DFT results

compound; symmetry; system; method; remark; result; observed
Hf2Nb2In; P4/nmm, no. 129; -; DFT (r2SCAN); -; "logarithmic mean energy of the phonons that couple in r2SCAN 11.7 meV; London penetration depth without defects in r2SCAN 62 nm; coherence length without defects in r2SCAN 31 nm; spread of the superconducting gap over the Fermi surface in r2SCAN 58 %; product of λ and the phonons' mean square energy in r2SCAN 236 meV²"; -
Ba3Pd2S; Pmmn; (001) surface; DFT (r2SCAN); -; surface energy 0.30 J/m²; -
DyMg2Rh3; P-3m1, no. 164; -; DFT (r2SCAN); 4f moments left out; net moment 0.00 μB per atom; -
yttrium molybdate (Y2Mo3O12); C2/c, no. 15; temperature: 300, mass of: Mo, mass: 183.8; Boltzmann equation in r2SCAN, with Mo's mass set to 183.8; -; "share of the lattice thermal conductivity that is tunnelling between modes at 300 K by the Boltzmann equation in r2SCAN, with one element's mass changed 43.06 %; share of the heat-carrying phonons' scattering that is by four-phonon collisions at 300 K by the Boltzmann equation in r2SCAN, with one element's mass changed 14.4 %; free path beyond which half of the heat is carried at 300 K by the Boltzmann equation in r2SCAN, with one element's mass changed 3.4 nm; lattice thermal conductivity along a at 300 K by the Boltzmann equation in r2SCAN, with one element's mass changed 1.21 W/(m K); lattice thermal conductivity along b at 300 K by the Boltzmann equation in r2SCAN, with one element's mass changed 1.19 W/(m K); lattice thermal conductivity along c at 300 K by the Boltzmann equation in r2SCAN, with one element's mass changed 1.05 W/(m K)"; -
NaBi4Mg2O4F9; Cmc21, no. 36; -; G0W0 from r2SCAN (with r2SCAN's spin-orbit coupling added); -; "calculated least direct gap by G0W0 with spin-orbit coupling 4.77 eV; calculated excess of the least direct gap over the band gap by G0W0 with spin-orbit coupling 0.01 eV"; -
FeB4O7; Cmcm, no. 63; -; r2SCAN+U, with HSE06's ε∞; -; highest vibration at Γ, with the longitudinal shift 1355 cm⁻¹; -
ZnB2Se4; I-4, no. 82; -; DFT (r2SCAN); -; volume 18.7 Å³ per atom; -
NiS2; Fd-3m; -; r2SCAN+rVV10; -; volume 16.9 Å³ per atom; NiS2 (Pa-3): volume 15.32 Å³/atom (295 K, diffraction)
TlSnF6; R-3, no. 148; -; DFT (r2SCAN); -; volume 16.2 Å³ per atom; -
Bi2SnS4; Pnma, no. 62; -; r2SCAN with the gap of HSE06, with independent particles; -; "film's extinction coefficient k at 365 nm 2.09; film's refractive index n at 365 nm 4.42"; -
Tl2In4GeSe8; P21, no. 4; -; DFT (r2SCAN); -; net moment 0.00 μB per atom; -
ordered Ta0.5Nb0.5Re; Fm-3m, no. 225; -; DFT (r2SCAN); -; "shear modulus 148 GPa; Young's modulus 380 GPa"; -
(105)-oriented Ta2W3Si10 surface; I4/mmm, no. 139; -; r2SCAN+rVV10; -; work function 5.12 eV; -
InSn2SbO8; C2/m, no. 12; -; DFT (r2SCAN); -; net moment 0.00 μB per atom; -
MgGa2SiN4; I-42m; -; DFT (r2SCAN); -; "density 4.70 g/cm³; energy above competing phases 29 meV/atom; cohesive energy 4.88 eV/atom"; -
MgGa2GeN4; Pmn21, no. 31; -; DFT (r2SCAN); -; "shear modulus 102 GPa; Young's modulus 257 GPa"; -
Ba3P; P63/mcm; -; r2SCAN+rVV10; -; "density 3.32 g/cm³; energy above competing phases 95 meV/atom; cohesive energy 3.26 eV/atom; states at Fermi level 0.81 per eV per atom"; -
titanium(III) oxide (Ti2O3); Ibca, no. 73; -; r2SCAN+U; -; energy of formation -3.15 eV per atom; Ti2O3 (II): formation enthalpy -367 kcal/mol, or -3.18 eV/atom (298 K)
Tl2CdO2; P-3m1, no. 164; -; r2SCAN+rVV10; -; net moment 0.00 μB per atom; -
MnIrSi3; Pbcn, no. 60; temperature: 300; DFT (r2SCAN); -; "lattice thermal conductivity in its best direction at 300 K by the Boltzmann equation in r2SCAN 5.43 W/(m K); mean lattice thermal conductivity with one isotope of each element at 300 K by the Boltzmann equation in r2SCAN 4.36 W/(m K); share of the heat-carrying phonons' scattering that is by four-phonon collisions at 300 K by the Boltzmann equation in r2SCAN 6.0 %; free path beyond which half of the heat is carried at 300 K by the Boltzmann equation in r2SCAN 46.7 nm; lattice thermal conductivity along a at 300 K by the Boltzmann equation in r2SCAN 3.79 W/(m K); lattice thermal conductivity along b at 300 K by the Boltzmann equation in r2SCAN 3.74 W/(m K)"; -
(001)-oriented V4MoC4 surface; I4/m, no. 87; -; DFT (r2SCAN); -; work function 4.19 eV; -
NaMn2Te3; C2/m; -; DFT (r2SCAN); -; bulk modulus 18 GPa; -
Li3MgUO4N; Cm, no. 8; -; hybrid DFT (HSE06); -; calculated band gap 3.14 eV; -
(110)-oriented La6Ni6P17 surface; I-43m, no. 217; nonmagnetic calculation; DFT (r2SCAN); -; surface energy 1.21 J/m²; -
ordered YGa0.5Al2.5; Cmcm, no. 63; spin-orbit: if heavy; phonons alone in r2SCAN, at 300 K; -; "phonon-limited resistivity at 300 K in r2SCAN, with any correction for spin-orbit coupling 14.35 μΩ cm; mean free path of electrons at 300 K in r2SCAN, with any correction for spin-orbit coupling 15.4 nm"; -
RhIrSe3; Pca21; -; r2SCAN+rVV10; -; "density 9.72 g/cm³; energy above competing phases 19 meV/atom; cohesive energy 4.73 eV/atom"; -
K3Ta2As; Cmcm; -; a learned potential, on a structure that the potential relaxed and DFT didn't; -; "volume by a learned potential, on a structure that it relaxed and DFT didn't 44.10 Å³ per atom; formation energy by a learned potential, on a structure that it relaxed and DFT didn't -0.245 eV per atom; energy above rivals by a learned potential, on a structure that it relaxed and DFT didn't 45 meV per atom"; -
(201)-oriented ZrNb5C5 surface; C2/m, no. 12; -; DFT (r2SCAN); -; surface energy 2.32 J/m²; -
HfSnO4; Cmmm, no. 65; temperature: 300; Boltzmann equation in the hybrid HSE06; -; "mean lattice thermal conductivity at 300 K by the Boltzmann equation in HSE06 33.65 W/(m K); lattice thermal conductivity in its worst direction at 300 K by the Boltzmann equation in HSE06 25.49 W/(m K); ratio of the best direction's lattice thermal conductivity to the worst's at 300 K by the Boltzmann equation in HSE06 1.87; mean width of the phonons, as a share of their frequency, at 300 K by the Boltzmann equation in HSE06 1.03 %; share of the lattice thermal conductivity that is tunnelling between modes at 300 K by the Boltzmann equation in HSE06 0.95 %"; -
InGa2Se4; Cc; -; r2SCAN+rVV10; -; lattice thermal conductivity in its best direction at 300 K by the Boltzmann equation in r2SCAN 1.26 W/(m K); -
Ga2Ge2S7; Imm2, no. 44; -; hybrid DFT (HSE06); -; "calculated least direct gap 2.39 eV; calculated band gap with spin-orbit coupling 2.36 eV"; -
Rb4CuCdSnSb; Pmma; -; DFT (r2SCAN); -; "shear modulus 6 GPa; Young's modulus 16 GPa"; -